Compound & Space group & System & Method & Calculated Eg [eV] & experimental value \\
\hline
MnGa4 & Im-3m & -1% biaxial strain in the (111) plane & DFT-HSE06 & 0.00 & unstrained MnGa4 (Im-3m): band gap = 0 eV (a metal, no gap) \\
YAgOS & R-3m & on the lattice of YAgOSe & DSH+SOC & 2.34 & - \\
wurtzite-derived Zn2PN3 & - & -1% biaxial strain in the (010) plane & DFT-HSE06 & 4.27 & unstrained Zn2PN3 (Cmc21): band gap = 3.8 eV (powder, 295 K, diffuse reflectance) \\
BaSrMgWO6 & F-43m & - & DFT-HSE06 & 4.36 & - \\
Si2GeSn & Cm & -1% uniaxial strain along [010] & HSE12s & 0.34 & - \\
CuIn2SnBi & P3m1 & - & DFT-HSE06 & 0.00 & - \\
YTl2BiSe4 & P2/m & - & DFT-HSE06 & 1.01 & - \\
InGe & Fd-3m & - & DFT (LDA) & 0.00 & - \\
K3AuC4N4 & R3c & - & r²SCAN0 & 6.70 & - \\
KMg4Sb3 & R-3m & +3% biaxial strain in the (0001) plane & LAK & 1.01 & - \\
HfS (hafnium monosulfide) & F-43m & - & DFT-PBEsol & 0.00 & - \\
InGeS3 & P-31m & - & GW (G0W0 from HSE06) & 2.38 & - \\
Au2CdGeS3Se & Cm & - & DFT-r2SCAN & 0.69 & - \\
In4AsP3 & Pm-3m & - & DFT-HSE06 & 0.00 & - \\
AgLiHgSiS4 & I-4 & on the lattice of AgLiHgSiSe4 & DFT-HSE06 & 1.68 & - \\
KSO4 & P-1 & - & DFT-PBEsol & 3.90 & - \\